Calculated properties

Formula  Space group  Case  Theory  Remark  Magnetization M [μB per atom]  measured
Pb2CrWO6  Fm-3m  -  DFT-HSE06  -  0.20  -
manganese sulfide (MnS)  P6₃/mmc  -  DFT (LDA)  -  0.00  -
Fe₄GaIn₃Ir₈  Pm3̄m  -  AM05  -  1.05  -
CoInLa₃S₇  P6₃  ferromagnetic  DFT-r2SCAN  -  0.19  -
Ni₃Pt  I4/mmm  alternating spin-up and spin-down (100) planes  SCAN+rVV10  -  0.00  Ni0.75Pt0.25 (alloy): saturation moment per atom = 0.44 μB
Heusler Fe₂MnSi  -  +3% biaxial (001) strain at constant perpendicular cell length  DFT-PBEsol  -  0.75  unstrained Fe2MnSi (Fm-3m): saturation moment per atom = 0.65 μB (magnetization)
L12 Fe₃Ga  -  -1.5% uniaxial deformation along [111]  r²SCAN+rVV10  -  1.80  -
NiO₄V  C2/m  +1.5% uniaxial deformation along [010]  r²SCAN+rVV10  -  0.17  -
GeSeU  I4/mmm  -  DFT-HSE06  -  0.71  -
Bi₂ClHoO₄  P4/mmm  -  DFT-r2SCAN  -  0.50  -
FeGa₂Ir₃  P4/mmm  (110) in-plane biaxial strain of +2%  DFT (LDA)  -  0.66  -
CsVAs2O7  C2  +4.5% biaxial strain in the (010) plane  WC  -  0.18  -
Mn₂NiPdRh₄  Cmmm  at the lattice parameters of Ti₂Rh₄NiPd  DFT-PBEsol  -  0.76  -
TiFeN  P4/nmm  -  DFT-r2SCAN  -  0.86  -
C₅CrNbSi₃  P3m1  -  DFT-r2SCAN  -  0.19  -
CsFeMnO₆  P3̄1m  at the lattice parameters of CsMnOsO₆  DFT-PBEsol  doubtful  0.33  -
CoRh₅  P4/mmm  -  DFT-PBEsol  -  0.00  -
IrNb₂O₈Ru  Imm2  -  MS1  -  0.08  -
CrMn₂Se₆  C2/m  -  DFT (LDA)  -  0.90  -
AlCFe₂Ru  P4/mmm  uud state  DFT (LDA)  -  0.07  -
URuGa  P-62m  +2.25% uniaxial strain along [0001], other dimensions held  DFT-r2SCAN  -  0.66  -
FeO₆Sb₂  P3̄1m  P3̄1m ordering, 67% unlike pairs  rMGGAC  -  0.45  -
iron(II) oxide (FeO)  P6₃/mmc  uud state  HSE12  doubtful: the cells may be in different spin or electronic states, so their differences needn't come from the stated change  0.67  -
AlC₂Fe₆Sn  P4/mmm  P4/mmm ordering, 67% unlike pairs  DFT-PBEsol  -  0.10  -
Ta3Mn5Co3Zn  P3m1  -  DFT-HSE06  -  0.94  -
GePu  Pnma  (100) in-plane biaxial strain of +1%  DFT-HSE06  -  2.91  -
MnPdNiGa  I-4m2  -  DFT (LDA)  -  0.98  -
Fe₂Ga₂Zr  I4/mmm  -  DFT (LDA)  -  0.85  -
WCo7  Fm-3m  +1% biaxial strain in the (001) plane  DFT-HSE06  -  1.58  -
LaO₈RuSr₃Zn  Amm2  (100) in-plane biaxial strain of +0.8%  DFT-HSE06  -  0.21  -
HIMnO  Cmc2₁  -  PBEsol+U  -  0.00  -
Ca₂CoO₆W  P2₁/c  ferromagnetic  DFT-HSE06  -  0.30  -